{"compound": "B4La2Rh5", "space_group": "Fmmm, #69", "experimental value": "a = 5.515, b = 9.964, c = 11.343 Å (on the paper's own axes)", "method": "r²SCAN", "lattice parameter a [Å]": 5.520, "cell parameter along the b axis [Å]": 10.05, "cell parameter along the c axis [Å]": 11.31}
{"compound": "Mn15N16Ru", "space_group": "Im-3m, #229", "method": "r²SCAN", "remark": "not the ground state", "lattice parameter a [Å]": 8.427}